When CsAgCl₂ (P3̄m1) is calculated with DFT-PBEsol, the mean atomic volume is 28.1 Å^3/atom. Experiment gives CsAgCl2 (Cmcm) a volume of 29.84 Å³/atom (diffraction).

When HgZn₂S₃ (P6₃mc) is calculated with MACE-MPA-0 (machine-learned potential), the mean atomic volume is 22.3 Å^3/atom.